Computed values

According to r²SCAN, LaScGa2 [Cmmm] has a lattice constant a of 5.021 Å, a lattice constant b of 5.024 Å, a lattice constant c of 7.118 Å, a density of 5.980 g/cm³, a mean distance to the nearest neighbour of 2.996 Å and a mean distance from Sc to its 8 nearest neighbours of 2.904 Å.
At the r²SCAN level, ordered HgGe0.5Si0.5Bi2 [I-4] shows a lattice constant a of 6.617 Å, a lattice constant c of 12.62 Å, a density of 8.044 g/cm³ and a mean distance to the nearest neighbour of 2.767 Å.
According to HSE, α-silver gallate [R-3m] has a lattice constant a of 2.997 Å, a lattice constant c of 18.56 Å, a density of 7.230 g/cm³, a mean distance to the nearest neighbour of 2.022 Å, a shortest distance from Ga to its first shell of neighbours of 1.997 Å and a longest distance from Ga to its first shell of neighbours of 1.997 Å. Experimentally, AgGaO2 (R-3m) has a = 2.989, c = 18.534 Å (3-layer polytype, powder).
At the r²SCAN level, BeZn4SeTe4 [Imm2] ((100)-plane biaxial strain: +1.5%) shows a lattice constant a of 4.158 Å, a lattice constant b of 4.259 Å, a lattice constant c of 30.15 Å, a density of 5.348 g/cm³, a mean distance to the nearest neighbour of 2.559 Å and a shortest distance from Zn to its first shell of neighbours of 2.504 Å.